First-principles data

Ga2Sn2O7 [#15] by HSE06 -> ΔHf -1.7 eV atom⁻¹
LaNiSn [#62] by r²SCAN+rVV10 -> ΔHf -0.7 eV atom⁻¹
MgHfCu4 [#216] by r²SCAN -> ΔHf -0.1 eV atom⁻¹
NaSrHf7O16 [#1] by PBE0 -> ΔHf -3.4 eV atom⁻¹
orthorhombic LaTiO3 by r²SCAN+rVV10 -> ΔHf -3.6 eV atom⁻¹
BiTeSe3 [#1] by r²SCAN+rVV10 -> ΔHf -0.2 eV atom⁻¹
Zn2GaO2N [#36] by r²SCAN+rVV10 -> ΔHf -1.3 eV atom⁻¹
GaZr3S3 [#11] by r²SCAN -> ΔHf -1.4 eV atom⁻¹
V5GeSi2 [#140] by GGA-PBEsol -> ΔHf -0.5 eV atom⁻¹
Hf3ZrO [R-3] by r²SCAN -> ΔHf -1.2 eV atom⁻¹
Y2IrO6 [#14] by r²SCAN -> ΔHf -2.5 eV atom⁻¹
Mg2Ni2Ta2O9 [#165] by r²SCAN+U+rVV10 -> ΔHf -2.7 eV atom⁻¹
NbCoAs [#62] by r²SCAN -> ΔHf -0.5 eV atom⁻¹
FeNi2 [#141] by r²SCAN -> ΔHf -0.1 eV atom⁻¹
Hf3Nb2B6 [Cmmm] by r²SCAN -> ΔHf -0.9 eV atom⁻¹
Gd3GaO6 [#36] by r²SCAN+rVV10 -> ΔHf -3.4 eV atom⁻¹
Mg24Zn7CrTe32 [#111] by r²SCAN+rVV10 -> ΔHf -0.9 eV atom⁻¹
ScGeSe [#164] by r²SCAN+rVV10 -> ΔHf -1.1 eV atom⁻¹
V2SiC [#194] by r²SCAN -> ΔHf -0.6 eV atom⁻¹
Ca2AgMn2V3O12 [#142] by r²SCAN+U -> ΔHf -2.5 eV atom⁻¹
MnSn7Nb8O28 [C2] by r²SCANh -> ΔHf -2.3 eV atom⁻¹
NpGa3 [#221] by r²SCAN -> ΔHf -0.4 eV atom⁻¹
CaZn7O8 [#8] by HSE06 -> ΔHf -1.7 eV atom⁻¹
Al4CO4 [Cmc21] by r²SCAN -> ΔHf -2.5 eV atom⁻¹; vs measured: formation enthalpy = -2.652 eV/atom (powder, 298.15 K, vapour pressure measurements)
V20FeSi4C7 [Cmm2] by r²SCAN -> ΔHf -0.5 eV atom⁻¹
NaSnF5 [#15] by r²SCAN -> ΔHf -2.8 eV atom⁻¹
Ag(AsF6)F [#62] by r²SCAN+rVV10 -> ΔHf -2.0 eV atom⁻¹
La2Hg3O6 [#167] by r²SCAN -> ΔHf -1.9 eV atom⁻¹
ordered SbTe0.5S2.5 [#59] by r²SCAN+rVV10 -> ΔHf -0.1 eV atom⁻¹
YNiGa3Ge [I4mm] by r²SCAN+rVV10 -> ΔHf -0.6 eV atom⁻¹
Tl2PbHfSe4 [C2/c] by r²SCAN+rVV10 -> ΔHf -0.9 eV atom⁻¹
MgAl2S4 [#227] by r²SCAN -> ΔHf -1.4 eV atom⁻¹